* aluminum tantalate (F4̄3m): r2SCAN+D3(BJ)-ATM ε(0) 3.5
* NiAs-type SnPt (P6₃/mmc): rSCAN volume 20.3 Å³ per atom [experiment: volume = 19.81 Å³/atom (diffraction)]
* Pt2Fe7 (P-31m): PBEsol DOS within ~0.2 eV of E_F 0.997 states/eV per atom, spin polarization P close to the Fermi level -60.71 %, maximum local spin moment 2.746 μB
* Cr₃V₅ (R32): HSE06 DOS within ~0.4 eV of E_F 0.684 states/eV per atom, highest Γ-point phonon frequency of the simulation cell 323.3 cm⁻¹, mixing energy relative to Cr and V in the Pm3̄n structure -25.06 meV atom⁻¹
* h-MgO (P63/mmc), +1.5% biaxial strain in the (11-20) plane: TPSSh volume 11.2 Å³ per atom [experiment: unstrained MgO (Fm-3m): volume = 9.35 Å³/atom (300 K, diffraction)]
* Al₂RhZr (P4/mmm): PET-MAD-S 1.6 (machine-learned potential) (remark: without LO-TO splitting) maximum zone-center phonon frequency (no LO-TO splitting) 356 cm⁻¹
* Mg3CdSTe3 (R3m): PBEsol volume 30.6 Å³ per atom
* hcp cadmium (P6₃/mmc): r²SCAN lowest zone-centre optic mode frequency (negative when imaginary) 35.73 cm⁻¹, ρ_ab (phonon-limited, 300 K) 10.04 μΩ cm, phonon contribution to the c-axis resistivity at 300 K 15.52 μΩ cm, λ 0.665, mean free path of electrons at 300 K 11.72 nm [experiment: resistivity = 6.82 μΩ cm (in the basal plane, 293 K), resistivity = 7.79 μΩ cm (single crystal, along c, at normal temperature), electron–phonon coupling constant = 0.42 (by McMillan's formula, from superconducting Tc)]
* Eu2Bi3 (Immm): PBEsol+SOC DOS within ~0.2 eV of E_F 2.065 states/eV per atom, maximum local spin moment 6.509 μB, maximum on-site orbital magnetic moment (absolute value) 0.369 μB
* AlCuSTe (I2₁2₁2₁): HSE06 computed band gap 1.77 eV
* Bi₄CaSr₃K₂Rb₂ (Fmm2): DD-r2SCANH computed band gap 1.76 eV
* InLiSSe (I2₁2₁2₁), uniaxial [100] strain of -1.5%: r²SCAN (remark: without LO-TO splitting) maximum zone-center phonon frequency (no LO-TO splitting) 360 cm⁻¹
* Cs₂TeBr₄I₂ (C2/m): r²SCAN lowest zone-centre optic mode frequency (negative when imaginary) 16.04 cm⁻¹, mean electronic dielectric constant ε_∞ 4.081, directionally averaged long-wavelength refractive index 2.020
* Ga₂CdZnZr₈ (P422): PET-OMAD-S (machine-learned potential) formation energy from the elements -0.29 eV atom⁻¹
* Y3OsZn2 (P4/mmm): optB88-vdW formation energy from the elements -0.37 eV atom⁻¹
* InCu₂TlCl₆ (R3̄), at 4 gigapascals: PBEsol volume 22.9 Å³ per atom
* ZrTeSe₄ (C2/m): optB88-vdW volume 27.6 Å³ per atom
* MnScAsO (P4/nmm), biaxially strained by +0.5% in the (001) plane: CHGNet 0.3.0 (machine-learned potential) elastic strain energy 0.382 meV atom⁻¹, mean in-plane normal stress in the tension-positive convention 0.717 GPa
* NiW3B4 (Cm): HSE06 (remark: doubtful: the cell and its end members may not have kept one structure) WB–NiB mixing energy (Cmcm endmembers as reference) 59.23 meV atom⁻¹
* AlPdCaGe (R3m): PET-MAD-S 1.6 (machine-learned potential) lowest zone-centre optic mode frequency (negative when imaginary) 131.7 cm⁻¹
* ScNaO₂ (P6₃/mmc): r²SCAN volume 11.7 Å³ per atom [experiment: ScNaO2 (R-3m): volume = 11.77 Å³/atom (diffraction)]
* Ge₇S₃Se₄ (R3m): PBEsol (remark: doubtful: the gap is so narrow that the bands may be inverted) m_h* (harmonic average over directions) 0.182 m₀
* Cu₂AuPSe₄ (I4̄2m): r²SCAN formation energy from the elements -0.12 eV atom⁻¹
* Zr₂Hf (P6̄m2): PBEsol ρ_0λ within the basal plane 11.45 10⁻¹⁶ Ω m², ρλ product along [001] 13.47 10⁻¹⁶ Ω m²
* Fe₅Hf (F4̄3m), uniaxial [110] strain of +1.2%: r²SCAN (remark: without LO-TO splitting) maximum zone-center phonon frequency (no LO-TO splitting) 405 cm⁻¹
* orthorhombic lead bromide, at 2 gigapascals: r²SCAN (remark: without LO-TO splitting) maximum zone-center phonon frequency (no LO-TO splitting) 153 cm⁻¹
* VAlGaInAs₄ (Pm): SevenNet-0 (machine-learned potential) (remark: without LO-TO splitting) maximum zone-center phonon frequency (no LO-TO splitting) 286 cm⁻¹
* AlCuAuHf (F4̄3m): HSE06 elastic modulus C44 54.09 GPa, Poisson's ratio (Hill) 0.385, speed of sound (longitudinal, polycrystalline) 4.069 km/s, transverse sound velocity v_t of the polycrystalline aggregate 1.757 km/s, Debye temperature from elastic constants 232.2 K
* In₃Cd₃P₃Se₂S (Cm), at 1 gigapascals: PBEsol volume 25.7 Å³ per atom
* MgCuAgSiSe₄ (I4̄): r²SCAN formation energy from the elements -0.62 eV atom⁻¹
* NbTaLi₂O₆ (R3): PET-OMAD-S (machine-learned potential) transverse sound velocity v_t of the polycrystalline aggregate 3.575 km/s, Debye temperature from elastic constants 538.6 K
* CdSn3O4 (Amm2): r2SCAN+rVV10 DOS within ~0.2 eV of E_F 0.033 states/eV per atom